First-principles data

Within DFT-PBEsol, CuSr2K [P-3m1] is found to have a net magnetic moment μ of 0.00 μB per atom.
AlPtZr [P-62m] was studied in phonons alone in r2SCAN, at 300 K, where its electron MFP at 300 K from r²SCAN equals 3.3 nm.
Within r2SCAN+rVV10, Ba2As [R-3m] is found to have a formation energy of -1.08 eV/atom.
Li2B4O7 [I4_1cd] was studied in DFT (r2SCAN), where its net magnetic moment μ equals 0.00 μB per atom.
PtPbF8 [C2] was studied in r2SCAN+rVV10, where its net magnetic moment μ equals 0.00 μB per atom.
Rh3Ru3Ge8 [C2] was studied in DFT-PBEsol, where its average volume per atom equals 15.5 Å³ per atom.
Within DFT (r2SCAN), Nb2BaO6 [P-31m] is found to have an average volume per atom of 15.6 Å³ per atom. When Nb2BaO6 (P21/c) is measured, the volume is 13.86 Å³/atom (diffraction).
BeMgBr4 [C2/m] was studied in rev-vdW-DF2, where its formation energy equals -1.26 eV/atom.
Within a learned potential, harmonic, on a structure that the potential relaxed and DFT didn't, CoLiAs [Pnma] (element: Li) is found to have a lowest zone-center optical phonon frequency (MLIP, imaginary shown as negative) of 91 cm⁻¹, a maximum phonon frequency at Γ from a machine-learned interatomic potential (no NAC) of 390 cm⁻¹, a phonon ω_min over cell-doubling q (ML potential, < 0 if imaginary) of 69 cm⁻¹, a wavenumber of the largest imaginary mode from a machine-learned force field (written as negative, 0 if absent) of 0 cm⁻¹, a MLIP maximum phonon frequency of 392 cm⁻¹ and a mean phonon frequency ⟨ω⟩ (MLIP) of 241 cm⁻¹.
Within r2SCAN+rVV10, from the Fermi surface, Y9C4OI8 [Pmmn] is found to have a ⟨ωp⟩ of 1.24 eV.
Mn3As2 [Amm2] was studied in DFT (r2SCAN), where its volumetric mass density equals 6.00 g/cm3, its cohesive energy per atom equals 3.36 eV/atom and its density of states at the Fermi level equals 0.08 per eV per atom.
Within DFT (r2SCAN), TiPN3 [C2/c] is found to have a computed Eg of 0.86 eV.